Within r2SCAN, Lu2ScGa3O9 (P6_3cm, No. 185) is found to have a theoretical E_gap of 3.44 eV.
Within HSE06, Li3LaTi2Nb2O12 (Pn-3) is found to have a mean atomic volume of 10.7 Å3/atom.
Within strained cells' stresses (r²SCAN), Li2Ti2CoIrSi2 (I-42d, No. 122) (temperature: 900, bands: hse06, carriers: holes, doping: 19) is found to have a longitudinal modulus used as AMSET input of 315 GPa.
Within HSE06, chalcopyrite-type ZnGeP2 is found to have a theoretical minimum direct energy gap of 2.04 eV. In experiments on ZnGeP2 (I-42d), the smallest direct gap is 2.34 eV (300 K, reflectance spectra).
The (01-11) surface of ordered Mg0.8Cd0.2Se (P3m1, No. 156) was studied in r²SCAN+rVV10 (remark: perhaps lowered by a distortion), where its surface formation energy equals 0.66 J/m^2.
Within HSE06, KBiTiVO6 (Pma2, No. 28) is found to have a theoretical E_gap of 3.34 eV.
Within PBEsol, BaBe4As3 (P4/mmm, No. 123) is found to have a ρ_calc of 4.92 g/cm³, a decomposition energy ΔEd (compound minus competing phases) of 131 meV per atom and a D(EF) of 0.20 per eV per atom.
Within r2SCAN, MgGe3O6 (P312) is found to have a mean atomic volume of 12.3 Å3/atom.
Within ensemble Monte Carlo (on r²SCAN's valleys corrected by HSE06), SiS2 (P2_1/c, No. 14) is found to have an electron drift velocity reduction from E_peak to 2E_peak of 13 %, a peak electron drift velocity of 1.00 10⁷ cm/s, an electric field to reach 90% of the maximum electron drift velocity of 110 kV/cm, a Monte Carlo electron mobility along the field of 160 cm²/Vs, an average energy per electron in an electric field of 100 kV/cm of 0.068 eV and an average electron transit velocity for the first 50 nm traveled in a 100 kV/cm field of 0.83 10⁷ cm/s.
Within r2SCAN, MgSb2Se2S2 (C2/m, No. 12) is found to have a shear modulus of elasticity of 11 GPa and an E of 28 GPa.
HfSiO4 (I41/amd) was studied in Boltzmann equation in r²SCAN, where its wave-like tunneling fraction of the lattice thermal conductivity at room temperature from the Boltzmann transport equation with r2SCAN equals 2.00 %, its anisotropy factor κ_lat(max)/κ_lat(min) at room temperature from the BTE with the r2SCAN meta-GGA equals 1.15, its minimum principal component of κph(300 K) from the BTE at the r²SCAN level equals 19.36 W/m-K, its ⟨Γ/ω⟩ (phonon BTE, r2SCAN, 300 K) equals 1.00 %, its orientation-averaged phonon thermal conductivity at room temperature from r²SCAN Boltzmann transport calculations equals 20.33 W/m-K and its average lattice thermal conductivity at room temperature for a grain size of 20 nm (r2SCAN) equals 6 W/m-K. Experimentally, HfSiO4 (I41/amd) has a thermal conductivity of 11 W/(m K) (polycrystal, 295 K).
Within Boltzmann equation in r²SCAN+rVV10, CdGa2SnP4 (I-4, No. 82) (temperature: 300) is found to have an average lattice thermal conductivity at room temperature (r2SCAN+rVV10) of 26.4 W/m-K, a minimum principal component of κph(300 K) from the BTE at the r²SCAN level of 24.02 W/m-K, an anisotropy factor κ_lat(max)/κ_lat(min) at room temperature from the BTE with the r2SCAN meta-GGA of 1.15, a ⟨Γ/ω⟩ (phonon BTE, r2SCAN, 300 K) of 0.34 % and a wave-like tunneling fraction of the lattice thermal conductivity at room temperature from the Boltzmann transport equation with r2SCAN of 0.16 %.